Computed values

zircon-type YVO₄ by HSE06 => calculated energy gap 4.45 eV [experiment: band gap = 3.8 eV (zircon, single crystal, optical absorption and reflectance)]
In2Al2N3As (space group Cmm2), at 4.5 GPa by HSE12 => mean atomic volume 14.7 Å^3/atom
La₆N₂O₂Se₃S (space group Cm) by HSE06 => calculated energy gap 2.85 eV
Ba2RuZnO6 (space group Fm-3m), +2% uniaxial strain along [111], other dimensions held by HSE06 (remark: not the ground state; doubtful: the cells may be in different spin or electronic states, so their differences needn't come from the stated change) => maximum local spin moment 1.277 μ_B, uniaxial stress (tension positive) 4.296 GPa
Cu₂CoCrO₄ (space group C2/m), -1.2% equibiaxial strain in (001) by r2SCAN => maximum local spin moment 2.489 μ_B, total energy per atom referenced to zero strain 2.660 meV/atom, half-trace of the in-plane stress tensor (compression negative) -3.518 GPa
ordered ZnS₀.₂₅Se₀.₅Te₀.₂₅ (space group R3m) by PBEsol => bulk modulus 63 GPa
Hf₃TaC₂N₂ (space group P4/mmm), lattice parameters set to Hf₃ZrC₂N₂ values by r2SCAN => mean NN distance 2.279 angstrom, ⟨d⟩ from the Ta site to its 6 NNs 2.295 angstrom
TiW₂N₃ (space group Cm) by mBEEF => calculated energy gap 0.00 eV
NbVS3Te (space group P3m1) by HSE06+D3(BJ) => D(E) averaged from about 0.2 eV below to about 0.2 eV above EF 0.286 states/eV per atom, electron spin polarization in an energy window around EF 68.25 %, maximum local spin moment 1.024 μ_B
Ti₅Ir₃ (space group P4/mmm) by SCAN+rVV10 => mean atomic volume 14.8 Å^3/atom
rutile-type RuO₂, shear strain of +5.4% between the [110] and [001] directions by r2SCAN => e-ph coupling constant 0.639, electronic mean free path ℓ at 300 K 4.990 nm
Ni₃InAl₂ (space group P4/mmm) by r²SCAN+rVV10 => mean atomic volume 12.7 Å^3/atom
SrAcGaO₄ (space group I4mm) by PBEsol => lowest Γ-point phonon frequency excluding acoustic modes (imaginary reported as negative) 93.95 cm-1, mean high-frequency relative permittivity 4.482, mean long-wavelength refractive index 2.117, birefringence Δn (ne − no) 0.014
YAlGe (space group Cmcm) by r2SCAN => ΔHf -0.61 eV atom⁻¹
Ta3N5 (space group Cmcm) by HSE06 => mean atomic volume 12.7 Å^3/atom [experiment: volume = 12.73 Å³/atom (diffraction)]
YRu₂Ga₂C (space group P4/mmm) by rSCAN (remark: doubtful: it includes the strain energy of another functional's geometry) => ΔHf -0.48 eV atom⁻¹
ordered Na₀.₅Li₁.₅SrS₂ (space group Cm) by PBEsol => ΔHf -1.62 eV atom⁻¹
TlCdInCl6 (space group P312), on the lattice of TlHgInCl6 by LAK => calculated energy gap 4.09 eV
Ag₂SnCdCl₆ (space group R3) by HSE06 (remark: without LO-TO splitting) => top zone-centre optical mode 241 cm-1
VMo₂S₃Se₃ (space group P3m1) by PBEsol (remark: doubtful: it includes the strain energy of another functional's geometry) => ΔHf -0.67 eV atom⁻¹
TiW₅ (space group P3̄m1) by r2SCAN => D(E) averaged from about 0.2 eV below to about 0.2 eV above EF 0.501 states/eV per atom, unscreened plasma energy averaged over polarisation directions 6.171 eV, unscreened plasma energy in the basal plane 6.320 eV, intraband plasma energy for polarisation parallel to the c axis 5.861 eV, directionally averaged resistivity–mean free path product 10.01 10⁻¹⁶ Ω m², product of resistivity and electron mean free path in the ab plane 9.727 10⁻¹⁶ Ω m²
TiNb₂TaC₃ (space group R3m) by r2SCAN => mean atomic volume 12.2 Å^3/atom
ordered ZnS₀.₅Se₀.₅ (space group R3m), -1% equibiaxial strain in (0001) by Stillinger-Weber (force field) => total energy per atom referenced to zero strain 1.847 meV/atom, half-trace of the in-plane stress tensor (compression negative) -1.418 GPa
α-cristobalite GeO2 (space group P41212), +3% biaxial strain in the (110) plane, other dimensions held by PET-OMAD-S (machine-learned potential) => total energy per atom referenced to zero strain 3.630 meV/atom, half-trace of the in-plane stress tensor (compression negative) 1.257 GPa
ZrSn₂S₅Se (space group P3m1) by mTASK => electron effective mass 0.61 m₀
MgCd2Zn2Te5 (space group I-4m2) by PBEsol => calculated energy gap 1.12 eV
In2Al4P5Bi (space group P3m1) by HSE06 (remark: doubtful: it includes the strain energy of another functional's geometry) => ΔHf -0.42 eV atom⁻¹
BaMgOPo (space group P6₃mc), +3% biaxial strain in (0001), no Poisson relaxation by r2SCAN => calculated minimum vertical band gap 2.318 eV
Sc₂Te₃ (space group P2₁/m) by B3PW91 => calculated energy gap 1.39 eV
Cu₂NiSiO₄ (space group P2/m), uniaxial [001] strain of +1.6%, laterally clamped by PBEsol => magnetization M 0.25 μ_B/atom
CoPd3Ni8 (space group C2/m) by EAM (force field) => bulk modulus 156 GPa
Sc4TiN4 (space group I4/m) by LDA (remark: doubtful: it includes the strain energy of another functional's geometry) => ΔHf -2.04 eV atom⁻¹